| Formula | System | Functional | Mean atomic volume [Å³/atom] | measured |
|---|---|---|---|---|
| lisitsynite (KBSi2O6) | -3% [001] uniaxial strain | r2SCAN meta-GGA | 12.0 | unstrained KBSi2O6 (P212121): volume 12.23 Å³/atom (diffraction) |